Simulation summary

PET-OMat-S (machine-learned potential) run on CHfN2Zr2 (space group P3m1), neutral vacancy on the hafnium sublattice, 24-atom cell, from the pure elements finished: formation energy = 5.1 eV
HSE06@PBE run on WMoS2Se2 (space group P3m1), neutral Mo-on-W antisite, 24-atom cell finished: calculated widest gap near the Fermi level = 1.203 eV, calculated gap between filled and empty levels = 1.203 eV [measured: WMoS2Se2 (alloy, P63/mmc): optical gap 1.74 eV (nanostructure, UV-Vis absorbance)]
DFT (PBEsol) run on Ga2PSb (space group Pmn21), (100) surface, 6.2 Å film finished: ionization potential = 5.3 eV
DFT (PBEsol) run on Al9Nb2Ti (space group C2/m), neutral carbon interstitial defect, 36-atom cell finished: density of states within about 0.4 eV of the Fermi level = 0.232 states/eV per atom
DFT-LDA run on SnGe4Si (space group P3m1) finished: calculated gap between filled and empty levels = 0.000 eV
DFT (PBE) run on B4 zinc(II) oxide (remark: doubtful: it includes the strain energy of another functional's geometry) finished: formation energy = -1.4 eV/atom [measured: formation enthalpy -83.2 kcal/mol, or -1.8 eV/atom (wurtzite)]
r2SCAN meta-GGA run on N4Nb3Ta (space group Cm), neutral vacancy on the niobium sublattice (site 2 of 3), 24-atom cell, from the pure elements finished: formation energy = 3.5 eV
HSE06@PBE run on scheelite-type zirconium germanate (001), 5.3 Å film finished: ionization potential = 8.7 eV
PET-OMat-S (machine-learned potential) run on Al3As7Ga4 (space group P1), substitutional silicon on the arsenic site (site 6 of 7), 1 in 14 finished: substitution energy = 1.6 eV
DFT (PBE) run on wurtzite InN (space group P63mc) finished: volume = 16 Å³/atom [measured: volume 15.39 Å³/atom (diffraction)]
DFT (PBEsol) run on GaLi2PTe (space group P4/mmm) finished: density of states within about 0.2 eV of the Fermi level = 0.263 states/eV per atom
DFT (PBEsol) run on cubic diamond (carbon), (110) surface, 8.8 Å film, hydrogen-capped finished: electron affinity = 1.0 eV
DFT (PBE) run on In2PSb (11-20) (space group R-3m), 6.0 Å film finished: mean distance to the nearest neighbour = 2.750 Å, distance between the film's outermost nuclei = 4.143 Å, shortest distance between two atoms = 2.626 Å
PBEsol+SOC run on Au3Zn (111) (space group Pm-3m), 7.0 Å film (remark: doubtful: the k-mesh, or the interpolation on it, may be too coarse) finished: density of states within about 0.2 eV of the Fermi level = 0.344 states/eV per atom
DFT-LDA run on AlAs3Ga2 (010) (space group Imm2), 12.2 Å film finished: electron affinity = 4.4 eV
DFT-LDA run on CGeOSSi (space group Cc) (remark: doubtful) finished: hole mass (harmonic mean over directions) = 2.386 m_e